| Crystal | Space group | Case | Functional | Remark | Result | measured |
|---|---|---|---|---|---|---|
| tetragonal ordered MnCd$_{0.5}$Zn$_{0.5}$ | P4/mmm, No. 123 | - | DFT-PBE | - | magnetic moment per atom 1.6 μ_B/atom | - |
| orthorhombic PtCoHfSi$_{2}$ | Cmme, No. 67 | on the lattice of HfCoNiSi2 | DFT (r2SCAN) | - | DOS within ~0.2 eV of E$_{F}$ 0.418 states/eV per atom | - |
| cubic Cd$_{3}$Y | Fm$\bar{3}$m, No. 225 | - | rev-vdW-DF2 | - | min. optical phonon freq. at Γ (imag. as negative) 89.71 cm-1 | - |
| tetragonal ordered AgInI$_{0.5}$Cl$_{0.5}$Br | P4mm, No. 99 | - | DFT (LDA) | - | hole effective mass m$_{h}$* harmonically averaged over directions 0.616 m₀ | - |
| hexagonal Mo$_{2}$WN$_{3}$ | P6$_{3}$/mmc, No. 194 | - | DFT (r2SCAN) | - | crystal density 11.51 g cm⁻³; average nearest-neighbour interatomic distance 2.171 angstrom; a 2.849 angstrom; unit cell dimension c 17.16 angstrom | - |
| orthorhombic ordered Sn$_{0.5}$Si$_{0.5}$O$_{2}$ | Cmmm, No. 65 | +1.6% uniaxial strain along [100], other dimensions held | DFT-PBEsol | - | average nearest-neighbour interatomic distance 1.855 angstrom; shortest Si–neighbor distance in the first coordination shell 1.789 angstrom; maximum distance from Si to its first-shell neighbors 1.865 angstrom | - |
| C11b WSi$_{2}$ | - | - | optB88-vdW | without LO-TO splitting | maximum zone-center phonon frequency (no LO-TO splitting) 423 cm-1 | WSi2 (I4/mmm): highest zone-centre phonon 450 cm⁻¹ (film, Raman scattering) |
| hexagonal CuAgAl$_{2}$ | P$\bar{6}$m2, No. 187 | - | PET-OMat-S (machine-learned potential) | - | elastic modulus C$_{44}$ 41.57 GPa; ν$_{H}$ 0.349; polycrystalline longitudinal sound velocity 4.910 km s⁻¹; transverse wave speed c$_{T}$ in a polycrystalline solid 2.367 km s⁻¹; θ$_{D}$^el 319.5 K | - |
| cubic AgSb$_{3}$ | Pm$\bar{3}$m, No. 221 | - | DFT (LDA) | doubtful | DOS within ~0.2 eV of E$_{F}$ 0.616 states/eV per atom; mean magnitude of the group velocity on the Fermi surface 6.278 10⁵ m/s | - |
| In3P2As | P3m1 | - | DFT (LDA) | - | ΔE$_{f}$ -0.2 eV per atom | - |
| cubic Ga$_{2}$NAs | F$\bar{4}$3m, No. 216 | - | DFT-PBEsol | - | crystal density 5.583 g cm⁻³; average nearest-neighbour interatomic distance 2.114 angstrom; a 10.28 angstrom; mean distance d$_{avg}$ of the 4 nearest atoms from the N site 2.091 angstrom | - |
| tetragonal Ga$_{3}$PSb$_{2}$ | I$\bar{4}$m2, No. 119 | - | DFT-PBE | - | atomic volume 27 Å^3/atom | - |